DFT results

Q: What does r2SCAN give for AgSbS (Pnma)?
A: The lattice constant a is 12.46 Å, the lattice constant b is 4.233 Å, the lattice constant c is 6.167 Å, the density is 5.347 g/cm³ and the mean distance to the nearest neighbour is 2.473 Å.

Q: What does r2SCAN give for BaF₂ (P6₃/mmc) (pressure: 12 GPa)?
A: The lattice constant a is 4.281 Å, the lattice constant c is 5.530 Å, the density is 6.634 g/cm³, the mean distance to the nearest neighbour is 2.569 Å, the shortest distance from Ba to its first shell of neighbours is 2.472 Å and the longest distance from Ba to its first shell of neighbours is 2.472 Å.
In the lab, BaF2 (fluorite, Fm-3m) at ambient pressure shows a density of 4.88 g/cm³ (single crystal, theoretical (X-ray) density).

Q: What does PBEsol give for Cu₃FeHf₄ (Pmmm) (+1.6% (001) biaxial strain)?
A: The lattice constant a is 3.164 Å, the lattice constant b is 4.604 Å, the lattice constant c is 8.884 Å, the density is 12.33 g/cm³, the mean distance to the nearest neighbour is 2.697 Å and the shortest distance from Cu to its first shell of neighbours is 2.705 Å.

Q: What does HSE06+D3 give for RuO4 (I-42m)?
A: The lattice constant a is 4.531 Å, the lattice constant c is 8.135 Å, the density is 3.282 g/cm³ and the mean distance to the nearest neighbour is 1.670 Å.
In the lab, RuO4 (brown) shows a density of 3.29 g/cm³.

Task: estimate the PBEsol result for BiAgF₄ (Pmn2₁).
Answer: lattice constant a 3.682 Å, lattice constant b 6.416 Å, lattice constant c 7.195 Å, density 7.675 g/cm³ and mean distance to the nearest neighbour 2.347 Å

Task: estimate the r²SCAN+D3(BJ) result for C24H12Cl4N4O2S8 (P-1).
Answer: lattice constant a 3.683 Å, lattice constant b 12.08 Å, lattice constant c 15.67 Å, density 1.909 g/cm³, mean distance to the nearest neighbour 1.305 Å and shortest distance from O to its first shell of neighbours 1.254 Å
Measurements on C24H12Cl4N4O2S8 (P-1) find a = 3.757, b = 12.243, c = 15.804 Å (293.1 K, X-ray diffraction, on the paper's own axes).

Q: What does r2SCAN give for ordered Zr₁.₅Ti₀.₅CSn (P3m1)?
A: The lattice constant a is 3.326 Å, the lattice constant c is 14.43 Å, the density is 7.002 g/cm³ and the mean distance to the nearest neighbour is 2.456 Å.

Task: estimate the HSE06 result for SnZnNa₂Se₄ (I4̄2m) (pressure: 2 GPa).
Answer: lattice constant a 7.512 Å, lattice constant c 6.502 Å, density 4.942 g/cm³, mean distance to the nearest neighbour 2.674 Å, shortest distance from Sn to its first shell of neighbours 2.526 Å and longest distance from Sn to its first shell of neighbours 2.526 Å

Q: What does HSE06 give for Hf₃Pb₂CaO₉ (Cmmm) (pressure: 4.5 GPa)?
A: The lattice constant a is 5.763 Å, the lattice constant b is 17.25 Å, the lattice constant c is 4.057 Å, the density is 9.341 g/cm³ and the mean distance to the nearest neighbour is 2.164 Å.

Task: estimate the r2SCAN result for TaZr₄N₄ (I4/m).
Answer: lattice constant a 7.090 Å, lattice constant c 4.639 Å, density 8.570 g/cm³ and mean distance to the nearest neighbour 2.218 Å

Q: What does r2SCAN give for WV₃Ta₂ (R3̄m) (-2% (112̄0) biaxial strain)?
A: The lattice constant a is 5.023 Å, the lattice constant c is 12.25 Å, the density is 12.75 g/cm³, the mean distance to the nearest neighbour is 2.643 Å, the shortest distance from Ta to its first shell of neighbours is 2.921 Å and the longest distance from Ta to its first shell of neighbours is 3.138 Å.

Task: estimate the HSE06 result for Pb4CdTe5 (C2/m) (at 6 GPa).
Answer: lattice constant a 14.52 Å, lattice constant b 4.393 Å, lattice constant c 10.71 Å, density 8.799 g/cm³, mean distance to the nearest neighbour 3.052 Å and shortest distance from Cd to its first shell of neighbours 2.972 Å

Q: What does r2SCAN give for AlAgO₂ (I4̄2d)?
A: The lattice constant a is 4.980 Å, the lattice constant c is 8.163 Å, the density is 5.473 g/cm³ and the mean distance to the nearest neighbour is 1.920 Å.

Task: estimate the r2SCAN result for Sn₂Ge₁₁Si (R3m).
Answer: lattice constant a 4.078 Å, lattice constant c 70.88 Å, density 5.193 g/cm³ and mean distance to the nearest neighbour 2.486 Å

Task: estimate the rVV10 result for octafluoronaphthalene (C₁₀F₈) (uniaxial [010] strain of +2.4%).
Answer: lattice constant a 8.994 Å, lattice constant b 6.196 Å, lattice constant c 8.586 Å, density 2.091 g/cm³, mean distance to the nearest neighbour 1.358 Å and shortest distance from C to its first shell of neighbours 1.344 Å

Task: estimate the r2SCAN result for TaNb6WC4 (P3m1) (-0.5% biaxial strain in the (0001) plane).
Answer: lattice constant a 3.106 Å, lattice constant c 19.76 Å, density 9.760 g/cm³, mean distance to the nearest neighbour 2.177 Å, shortest distance from W to its first shell of neighbours 2.131 Å and longest distance from W to its first shell of neighbours 2.131 Å

Task: estimate the r2SCAN result for Fe₂Y₄Mg₃ (P2/m).
Answer: lattice constant a 7.561 Å, lattice constant b 3.780 Å, lattice constant c 8.273 Å, density 4.026 g/cm³, mean distance to the nearest neighbour 2.805 Å and β of the conventional cell 109.5 °

Task: estimate the r²SCAN+D3(BJ) result for Sn₂TaZrS₈ (P2/m).
Answer: lattice constant a 8.678 Å, lattice constant b 3.583 Å, lattice constant c 8.728 Å, density 4.709 g/cm³, mean distance to the nearest neighbour 2.513 Å and β of the conventional cell 95.46 °

Task: estimate the r2SCAN result for Zn₂Rh₃Sb (P3̄m1) (uniaxial [112̄0] strain of -1.6%).
Answer: lattice constant a 4.387 Å, lattice constant c 5.335 Å, density 10.68 g/cm³, mean distance to the nearest neighbour 2.595 Å, shortest distance from Sb to its first shell of neighbours 2.646 Å and longest distance from Sb to its first shell of neighbours 2.667 Å

Task: estimate the r2SCAN result for GaW₃C₂ (P6₃/mmc).
Answer: lattice constant a 3.065 Å, lattice constant c 18.28 Å, density 14.41 g/cm³, mean distance to the nearest neighbour 2.232 Å, shortest distance from Ga to its first shell of neighbours 2.771 Å and longest distance from Ga to its first shell of neighbours 3.065 Å

Q: What does r²SCAN+rVV10 give for PtSn₂S₆ (P3̄m1)?
A: The lattice constant a is 3.621 Å, the lattice constant c is 17.11 Å, the density is 5.341 g/cm³ and the mean distance to the nearest neighbour is 2.509 Å.

Q: What does r²SCAN+rVV10 give for SnReS2Se2 (Pm) (at 4 GPa)?
A: The lattice constant a is 5.361 Å, the lattice constant b is 3.389 Å, the lattice constant c is 6.615 Å, the density is 7.294 g/cm³, the mean distance to the nearest neighbour is 2.441 Å and the mean distance from the Re site to its 6 nearest neighbours is 2.438 Å.

Q: What does HSE06 give for YLa₇O₁₂ (Pm) (+1.6% (001) biaxial strain)?
A: The lattice constant a is 6.348 Å, the lattice constant b is 3.612 Å, the lattice constant c is 13.74 Å, the density is 6.606 g/cm³, the mean distance to the nearest neighbour is 2.388 Å and the shortest distance from La to its first shell of neighbours is 2.335 Å.

Q: What does HSE06+D3 give for C₃H₅NTe₂ (P1̄)?
A: The lattice constant a is 6.041 Å, the lattice constant b is 7.238 Å, the lattice constant c is 8.612 Å, the density is 2.974 g/cm³, the mean distance to the nearest neighbour is 1.277 Å and the shortest distance from C to its first shell of neighbours is 1.089 Å.